Computed values

| crystal | space group | method | result | lab value |
|---|---|---|---|---|
| La$_2$YPt$_2$ | No. 127 | DFT-r2SCAN | La 5d electron count per atom (filled states) 2.2; E$_F$-referenced center of mass of the occupied La 5d partial DOS -2.46 eV; La 4f electron count per atom (filled states) 0.2; E$_F$-referenced center of mass of the occupied La 4f partial DOS -2.26 eV; Y 4d electron count per atom (filled states) 1.9; E$_F$-referenced center of mass of the occupied Y 4d partial DOS -1.83 eV | - |
| Ca$_4$Mn$_2$O$_7$ | No. 64 | DFT-HSE06 | computed E$_{gap}$ 3.71 eV | - |
| Sc5InGa4 | P4/mmm | DFT-r2SCAN | imaginary part of the interband dielectric function at 3 eV 16; imaginary part of the interband dielectric function at 5 eV 9.0 | - |
| BaOs$_2$O$_6$ | No. 162 | r2SCAN shifted to the HSE06 gap | static index of refraction (electronic only) 2.42; electronic contribution to the dielectric constant 5.86; index of refraction n for 589 nm light 2.81; Δn(λ → ∞) 0.548; birefringence Δn at 589 nm 0.908; direct optical absorption onset E$_{onset}$ at 1 μm⁻¹ 2.51 eV | - |
| SrV$_{10}$O$_{15}$ | No. 64 | r2SCAN+U | electron effective mass 11.00 m_e | - |
| La$_2$Pt$_2$Au$_3$ | No. 12 | DFT-r2SCAN | elastic stiffness constant C$_{44}$ 40.0 GPa; elastic stiffness constant C$_{55}$ 29.1 GPa; elastic stiffness constant C$_{66}$ 29.9 GPa; elastic stiffness constant C$_{15}$ -2.2 GPa; elastic stiffness constant C$_{25}$ 14.5 GPa; elastic stiffness constant C$_{35}$ -4.8 GPa | - |
| C$_{10}$H$_8$CdCl$_2$I$_2$N$_2$ | No. 14 | r2SCAN+rVV10 | V/N 14.8 A^3/atom | - |
| A15 Zr$_3$Au | - | DFT-r2SCAN | V/N 20.9 A^3/atom | volume = 20.64 Å³/atom (diffraction) |
| ordered Na$_2$Se$_{0.8}$S$_{0.2}$ | No. 87 | r2SCAN+rVV10 shifted to the HSE06 gap | static index of refraction (electronic only) 1.90; electronic contribution to the dielectric constant 3.60; index of refraction n for 589 nm light 1.99; Δn(λ → ∞) 0.000; birefringence Δn at 589 nm 0.000; V$_d$ 12 | - |
| Zr2GeAs | R-3m | DFT-r2SCAN | computed E$_{gap}$ 0.00 eV | - |
| Fe$_7$Co | No. 47 | DFT-r2SCAN | computed E$_{gap}$ 0.00 eV | - |
| Ag$_6$GaAl$_5$ | No. 12 | DFT-r2SCAN | abs. cross section per particle volume (small sphere in water, 400–700 nm) 10 μm²/μm³; abs. cross section per particle volume (small sphere in water, 700–1350 nm) 2.9 μm²/μm³ | - |